Simulation summary

| formula | space group | system | functional | remark | vacuum work function [eV] | experiment |
|---|---|---|---|---|---|---|
| 3R graphite (C) | - | sheet, 1 ML | DFT (LDA) | doubtful | 4.5 | C (graphene, P63/mmc): work function 4.6 eV (monolayer) |
| trigonal ReSSe | No. 164 | sheet, 1 ML | DFT-PBEsol | doubtful | 4.1 | - |
| SnO | - | As_O center in a sheet, 6.25% As doping | DFT (LDA) | - | 4.9 | - |
| hexagonal PdAg3(11-20) surface | No. 187 | 4.2 Å thick film | DFT-PBE | - | 4.2 | - |